Computed values

ordered IrTe0.5S1.5 in Pnma / DFT-HSE06 / calculated band gap: 1.3 eV
Sr6Mg16Zn7 in Fm-3m / DFT-r2SCAN / mass per unit volume: 3.21 g/cm³ / energy of cohesion: 1.79 eV atom⁻¹
Hg5Cd5Te2S8 in C2 / r2SCAN+rVV10 / net magnetic moment μ: 0.0 μB/atom
HgZn2Si3As6 in I2_12_12_1 / a fit to the RPA's screening (on r2SCAN's bands) / screening parameter: 1.20 Å⁻¹
ordered Rb0.5Li0.5O in P2_1/c / derived from HSE06, and from the study of self-trapping (r2SCAN, with the carrier's self-interaction removed) / calculated band gap minus the self-trapped hole level depth: 1.46 eV
Mg3Ni2Ge in Fd-3m / DFT-r2SCAN / net magnetic moment μ: 0.0 μB/atom
hexagonal magnesium diboride / DFT-r2SCAN / atomic volume: 10 Å³ per atom; vs observed: volume = 9.68 Å³/atom (diffraction)
PdAlTe2 in P-3m1, scheme: MBD-FI, parts: layers / HSE06 without dispersion (on r2SCAN+rVV10's structures) / E_exf (HSE06, no dispersion): -0.2 meV/Å²
Ti2InSnC in P3m1 / DFT-r2SCAN / atomic volume: 17 Å³ per atom
NiV4S8 in C2/m / DFT-r2SCAN / net magnetic moment μ: 0.0 μB/atom
BaNdGaO4 in P212121 / r2SCAN+U / mass per unit volume: 6.66 g/cm³
Au3Sn (10-11) surface in P6_3/mmc / r2SCAN+rVV10 / surface formation energy: 0.8 J m-2
Pb2Bi2Cu2O4TeSe in Pmma / the single-layer tool (HSE06, on r2SCAN+rVV10's structure) / band gap Eg of an isolated single layer at the HSE06 level: 1.08 eV
Ca2YAu2O4Cl in P-3m1 / DFT-r2SCAN / calculated band gap: 3.2 eV
zirconium tritelluride in P2_1/m / r2SCAN+rVV10 / net magnetic moment μ: 0.0 μB/atom
Sc4WRu5 (132) surface in P4/m / DFT-r2SCAN / surface formation energy: 2.5 J m-2
Y3Cu4Si4 in Immm, (121) surface / DFT-r2SCAN / surface formation energy: 1.4 J m-2
CaNiVO5 in P-1 / r2SCAN+U / atomic volume: 12 Å³ per atom
βII-dilithium manganese silicate / a search for hops corrected in HSE06 (with a learned potential, which alone relaxed some or all structures) / Em(V_Li) for 3D percolation (HSE06): 2.02 eV
Sc3Ir in Cmcm, point defect He(i) / DFT-r2SCAN / He-induced change in net cell magnetic moment (one atom added): 0.34 μB
LuGaZrSn4O13 in C2/m / DFT-HSE06 / calculated minimum direct band gap: 3.52 eV / calculated band gap in the presence of spin-orbit coupling: 3.52 eV / mass per unit volume: 6.62 g/cm³ / energy above the convex hull of competing phases: 51 meV atom⁻¹
ZnAl2GeAs4 in Cmc2_1 / DD-r2SCANH with spin-orbit coupling / minimum direct energy gap less the fundamental gap with the dielectric-dependent hybrid DD-r²SCANH: 0.15 eV
Hf6NbN8 (100) surface in Fm-3m / DFT-r2SCAN / r2SCAN molecular adsorption energy of H2: -0.17 eV
Ta7Nb12N20 in R-3m / DFT-r2SCAN / mass per unit volume: 10.45 g/cm³ / energy above the convex hull of competing phases: 43 meV atom⁻¹ / energy of cohesion: 7.16 eV atom⁻¹ / density of states at the Fermi energy: 0.20 per eV per atom